Calculated properties

| compound | space group | case | lab value | method | result |
|---|---|---|---|---|---|
| SrScO(AsO4) | C2/c | - | - | r2SCAN meta-GGA | enthalpy of formation -2.8 eV per atom |
| Ba7TiN6 | Pbcn, orthorhombic | - | - | HSE06 hybrid DFT | calculated direct band gap 2.07 eV; calculated fundamental gap including spin–orbit effects 2.07 eV |
| GdBiO2I2 | P4mm, tetragonal | 155Gd Mössbauer parameters | - | r²SCAN+rVV10 | Gd isomer shift relative to the SmPd3 source 0.52 mm/s; quadrupolar coupling constant at the Gd nucleus 6.42 mm/s; principal EFG component Vzz at the Gd site 14.6 ×10²¹ V/m²; asymmetry parameter of the electric field gradient at Gd 0.00 |
| SrAgW2O8 | P-1, triclinic | - | - | r2SCAN meta-GGA | effective mass of electrons 3.60 m_e |
| Mg4In5Ga | P4/mmm | - | - | r2SCAN meta-GGA | optical absorption per unit volume of a small spherical particle in water between 400 and 700 nm 4.9 μm²/μm³; optical absorption per unit volume of a small spherical particle in water between 700 and 1350 nm 1.6 μm²/μm³ |
| hilgardite-type Ca2B5O9Br | - | - | volume = 11.87 Å³/atom (diffraction) | r2SCAN meta-GGA | volume 12 Å³ per atom |
| ScTi6Ge4 | R-3m, rhombohedral | - | - | r2SCAN meta-GGA | per-atom electron population of the occupied Ge(4p) states 3.3; EF-referenced center of mass of the occupied Ge 4p partial DOS -2.95 eV |
| Pt3AuBi8 | R-3, rhombohedral | - | - | r²SCAN+rVV10 | per-atom electron population of the occupied Pt(5d) states 9.0; EF-referenced center of mass of the occupied Pt 5d partial DOS -3.61 eV; per-atom electron population of the occupied Au(5d) states 9.6; EF-referenced center of mass of the occupied Au 5d partial DOS -5.16 eV; per-atom electron population of the occupied Bi(6s) states 1.8; EF-referenced center of mass of the occupied Bi 6s partial DOS -11.09 eV |
| Sr2CaZn2 | P4/mbm, tetragonal | - | - | r2SCAN meta-GGA | average QTAIM charge of Sr 1.22 e; average QTAIM charge of Ca 0.63 e; average QTAIM charge of Zn -1.53 e |
| MnSn2Br6 | C2/m, monoclinic | - | - | r²SCAN+U+rVV10 | largest sphere-integrated spin magnetic moment 4.53 Bohr magnetons |
| AgMoSbO6 | P-31c, trigonal | - | - | r2SCAN meta-GGA | volume 13 Å³ per atom |
| Pd12GaBi3 | P4/mmm | - | - | r2SCAN meta-GGA | lightness (L*) 85; a* -1; CIE b* 1; CIE 1976 a,b chroma 1 |